{"compound": "TaAl", "space_group": "Pm-3m", "method": "PBE", "remark": "doubtful: it includes the strain energy of another functional's geometry", "total-energy difference E − E_C2/m [meV/atom]": 203.3}
{"compound": "O5 Ta2", "space_group": "Cmmm", "method": "MACE-MPA-0 (machine-learned potential)", "cell volume per atom [A^3/atom]": 14, "experiment": "O5 Ta2 (Pmmm): volume = 12.73 Å³/atom (diffraction)"}
{"compound": "Pt1 Se4 W1", "space_group": "P2/m", "method": "rev-vdW-DF2", "ρ_calc [g cm⁻³]": 8.919, "average nearest-neighbor distance [Å]": 2.542, "cell length a [Å]": 5.552, "b [Å]": 3.546, "length of lattice vector c [Å]": 6.573, "lattice angle β of the conventional cell [deg]": 91.81}
{"compound": "Cu2 S1 Se1", "space_group": "P3m1", "method": "PBEsol", "ΔH_f [eV per atom]": -0.2}
{"compound": "fluorite-type SrF2", "system": "under biaxial strain of -0.75% in the (001) plane", "method": "PBEsol", "remark": "without LO-TO splitting", "maximum zone-center phonon frequency (no LO-TO splitting) [1/cm]": 292, "experiment": "unstrained SrF2 (fluorite, Fm-3m): highest zone-centre phonon = 383 cm⁻¹ (300 K)"}
{"compound": "Li2ZnGeO4", "space_group": "C2/m", "method": "PBE+D3(BJ)", "ΔH_f [eV per atom]": -1.8}
{"compound": "Hf2 O6 Pb1 Sr1", "space_group": "Amm2", "system": "ε_[010] = -0.8%, uniaxial", "method": "PBE", "calculated E_g^dir [eV]": 3.540}
{"compound": "Al5 Ta1", "space_group": "R-3c", "method": "PBE", "density of electronic states g(E) within roughly 0.4 eV on either side of the Fermi level [states/eV per atom]": 0.278}
{"compound": "KTiS2", "space_group": "R-3m", "system": "-3% biaxial strain in the (11-20) plane", "method": "PBE", "calculated energy band gap [eV]": 0.0}
{"compound": "WMoS3Te", "space_group": "P3m1", "method": "HSE06@PBE", "calculated energy band gap [eV]": 0.6}
{"compound": "Hf1 Mo1 N2", "space_group": "P-6m2", "system": "sheared by +1.5% between the [11-20] and [0001] axes", "method": "r2SCAN", "density of electronic states g(E) within roughly 0.2 eV on either side of the Fermi level [states/eV per atom]": 0.243, "average electron speed at the Fermi level [10⁵ m/s]": 2.390}
{"compound": "trigonal Se", "space_group": "P3221", "method": "r²SCAN+D3(BJ)", "remark": "doubtful", "cell length a [Å]": 4.317, "experiment": "a = 4.366, c = 4.954 Å (γ, A8, 298 K)"}
{"compound": "Ga2 Mn1 Ni3 V2", "space_group": "Pn-3m", "method": "PBE", "cell volume per atom [A^3/atom]": 12}
{"compound": "TiW", "space_group": "Cmmm", "system": "+2% biaxial strain in the (010) plane", "method": "r2SCAN", "cell volume per atom [A^3/atom]": 16}
{"compound": "CoAg2Cu", "space_group": "Pmm2", "system": "at 6 GPa", "method": "r2SCAN", "total magnetic moment per atom [Bohr magnetons per atom]": 0.5}
{"compound": "O6 Pb1 Sr1 Zr2", "space_group": "Pmm2", "method": "PBE", "calculated energy band gap [eV]": 3.4}